ordered W0.25Mo0.75N (P-3m1, #164), +1% uniaxial strain along [1-100] / DFT-LDA / D(E) averaged from about 0.2 eV below to about 0.2 eV above E_F 0.430 states/eV per atom / E(ε) − E(0) 1.335 meV atom⁻¹ / uniaxial tensile stress (negative in compression) 5.016 GPa
Cs4Fe2S5 (Cm) / DFT (PBEsol) (remark: not the ground state) / E_form -0.72 eV/atom
Sn2HfSiO8 (Cmm2, #35) / DFT (PBE) (remark: doubtful: it includes the strain energy of another functional's geometry) / E_form -2.27 eV/atom
Sn (P6/mmm, #191) / PET-OMAD-S (machine-learned potential) / compression modulus 55 GPa [experiment: Sn (I41/amd): bulk modulus = 54.2 GPa]
ordered MoSe1.25Te0.75 (P3m1, #156) / PET-MAD-S 1.6+D3(BJ) (machine-learned potential) / atomic volume 22.4 Å³ per atom
layered Li2MnO3 (C2/m, #12), at 3 GPa / MACE-MPA-0+D3(BJ) (machine-learned potential) / atomic volume 8.3 Å³ per atom [experiment: Li2MnO3 (C2/m) at ambient pressure: volume = 8.32 Å³/atom (diffraction)]
La3AlO6 (Pm, #6) / r2SCAN meta-GGA / atomic volume 14.7 Å³ per atom
In3P2As (P63mc, #186) / DFT-LDA / E_form -0.20 eV/atom
PtPdTeSe3 (Pc, #7), +2% biaxial strain in the (001) plane / rev-vdW-DF2 / longest Te bond length in the first coordination shell 2.639 angstrom / strain perpendicular to the (001) plane -0.737 %
Sc2AlP3 (P-6m2, #187), at 7.5 GPa / DFT (PBEsol) / D(E) averaged from about 0.2 eV below to about 0.2 eV above E_F 0.195 states/eV per atom
antifluorite Li2Te (Fm-3m) / vdW-DF-C09 / frequency of the lowest Γ-point optical mode (negative values denote imaginary frequencies) 258.3 cm⁻¹
TiSiO4 (P2, #3) / RPBE / theoretical min. direct gap 4.077 eV
Fe2PtPd (Cmcm, #63) / DFT (PBE) / atomic volume 13.9 Å³ per atom
Cd2BeS2Se (Imm2) / DFT (PBE) / average electron effective mass 0.16 m_e
BaNa2S2 (P-3m1, #164) / DFT-LDA / frequency of the lowest Γ-point optical mode (negative values denote imaginary frequencies) 113.5 cm⁻¹
AgAlO2 (Pna21), at 8 GPa / PBE+D3(BJ) / enthalpy with the I4mm phase taken as zero -734.3 meV atom⁻¹